DFT results

PET-OMat-S (machine-learned potential) gives Cd2PCl (R3m) a mean atomic volume of 29.5 Å3/atom.
PW91 gives LiZnN (F-43m) (+1.6% biaxial strain in the (110) plane) a mean atomic volume of 10.2 Å3/atom. Measurements on unstrained LiZnN (F-43m) find a volume of 9.67 Å³/atom (diffraction).
MACE-MPA-0 (machine-learned potential) predicts that Hf$_2$ZrTiN$_4$ (#25) has a mean atomic volume of 11.4 Å3/atom.
DFT (PBEsol) predicts that CrGeO$_3$ (#148) (remark: doubtful: it relaxed to a cell whose proportions differ from the given one's by over 8%) has a mean atomic volume of 12.6 Å3/atom.
SCAN gives wurtzite GaP (#186) a mean atomic volume of 20.2 Å3/atom. In the lab, GaP (F-43m) shows a volume of 20.24 Å³/atom (diffraction).
r2SCAN meta-GGA gives BaSrHf₂O₆ (P4/mmm, no. 123) ([110] axis strained uniaxially by +2%) a mean atomic volume of 14.3 Å3/atom.
DFT (PBE) gives Ba$_2$Ag$_2$CSe (#187) (pressurized to 1 GPa) a mean atomic volume of 25.1 Å3/atom.
SevenNet-0 (machine-learned potential) gives Ba$_2$H$_3$NO$_6$ (#189) (+3.6% biaxial strain parallel to (0001)) a mean atomic volume of 14.6 Å3/atom. Measurements on unstrained Ba2H3NO6 (P-62m) find a volume of 13.09 Å³/atom (150 K, diffraction).